Simulation summary

| formula | space group | case | expt. | theory | remark | result |
|---|---|---|---|---|---|---|
| pyrite-type MnSe2 | - | - | MnSe2 (P-3m1): saturation moment per atom 1.3 μB (monolayer, film, approximate, MBE-grown on GaSe-seeded GaAs) | B3LYP | in its own antiferromagnetic order | total magnetic moment per atom 0.00 μB/atom |
| paraelectric SbSI | - | - | SbSI (phase not stated): formation enthalpy -25.4 kcal/mol (vapour pressure measurement) | r2SCAN-L | - | formation energy from the elements -0.36 eV per atom |
| orthorhombic BaNaP3O9 | No. 19 | on the r2SCAN structure | - | r2SCAN with independent particles and HSE06's gap, where absorption reaches 1 per μm | - | calculated optical bandgap 8.22 eV |
| orthorhombic In2Ba2Se5 | No. 61 | - | a = 12.225, b = 13.657, c = 13.182 Å (diffraction, on the paper's own axes) | HSEsol | - | lattice parameter a 12.203 Å; lattice constant b 13.575 Å; c-axis lattice parameter 13.127 Å |
| cubic SrCl2 | - | - | volume 28.23 Å³/atom (diffraction) | r2SCAN+rVV10, at 300 K with vibrations | - | atomic volume 28.6 A^3/atom |
| linnaeite (Co3S4) | - | - | - | vdW-DF2 | - | calculated minimum vertical gap between the valence and conduction bands 0.27 eV |
| L12 Pt3Lu | - | - | volume 16.33 Å³/atom (diffraction) | HSE06 | - | atomic volume 16.7 A^3/atom |
| rock-salt NaCl | Fm-3m | - | static permittivity 5.77 (NaCl type) | PBE0 | - | total (electronic + ionic) dielectric constant 6.1 |
| monoclinic Al6BeO10 | No. 14 | - | - | HSEsol | - | atomic volume 8.5 A^3/atom |
| hexagonal SnMn3 | No. 194 | - | - | RPBE | - | longitudinal acoustic velocity (vL) 4.37 km/s; shear-wave speed 2.63 km/s; characteristic Debye temperature Θ 346 K |
| perovskite TaKO3 | - | - | Debye temperature 311 K (single crystal) | RPBE | - | longitudinal acoustic velocity (vL) 7.06 km/s; shear-wave speed 4.20 km/s; characteristic Debye temperature Θ 581 K |
| 1:2 ordered perovskite Ta2MgBa3O9 | - | - | volume 13.65 Å³/atom (diffraction) | GGA-PBE | - | atomic volume 14.0 A^3/atom |
| D022 Al3V | No. 139 | - | - | B3LYP | - | atomic volume 14.7 A^3/atom |
| zinc-blende MgS | - | on the r2SCAN structure | - | QSGW | - | calculated minimum vertical gap between the valence and conduction bands 6.26 eV |
| rhombohedral Cr2O3 | No. 167 | - | shear modulus 123.2 GPa (eskolaite, single crystal, 298 K, isotropic average), Young's modulus 314 GPa (experimental value quoted through Pina et al.), Poisson's ratio 0.266 (isotropic average of measured elastic constants), C11 374 GPa (single crystal), C12 148 GPa (eskolaite, 298 K), C13 175 GPa (single crystal) | MS2 | - | shear modulus of a randomly oriented polycrystal 117 GPa; isotropic Young's modulus 301 GPa; isotropic transverse contraction ratio 0.284; elastic tensor component C11 362 GPa; elastic tensor component C12 149 GPa; elastic tensor component C13 178 GPa |
| PdCrO2 | R-3m | - | a = 2.923, c = 18.093 Å (delafossite, 300 K, hexagonal setting, synchrotron X-ray powder diffraction) | r2SCAN+rVV10 | - | lattice parameter a 2.902 Å; c-axis lattice parameter 18.157 Å |
| hexagonal MnCsBr3 | No. 194 | - | - | LDA | in its own antiferromagnetic order | total magnetic moment per atom 0.00 μB/atom |
| BaHgS2 | Pmc21 | on the r2SCAN+rVV10 structure | - | HLE17 | - | calculated band gap 1.60 eV |
| monoclinic YK3F6 | No. 14 | - | - | r2SCAN, harmonic | - | ω_max(Γ) with LO-TO splitting 470 cm^-1 |
| orthorhombic Fe4O5 | No. 63 | - | volume 9.94 Å³/atom (diffraction) | r2SCAN+U | - | atomic volume 10.0 A^3/atom |
| cubic Cr23C6 | No. 225 | - | formation enthalpy -328.4 kJ/mol (cubic, 298 K) | r2SCAN+D4 | - | formation energy from the elements 0.07 eV per atom |
| scheelite-type NaIO4 | - | - | a = 5.32, c = 11.93 Å (scheelite type) | HSEsol | - | lattice parameter a 5.301 Å; c-axis lattice parameter 11.655 Å |
| orthorhombic MgBaF4 | No. 36 | - | a = 4.119, b = 14.463, c = 5.812 Å (10 K, synchrotron powder diffraction, on the paper's own axes) | PBE+D3 | - | lattice parameter a 4.129 Å; lattice constant b 14.689 Å; c-axis lattice parameter 5.866 Å |
| Ca2N | R-3m | - | volume 24.02 Å³/atom (298 K, diffraction) | revPBE | - | atomic volume 24.8 A^3/atom |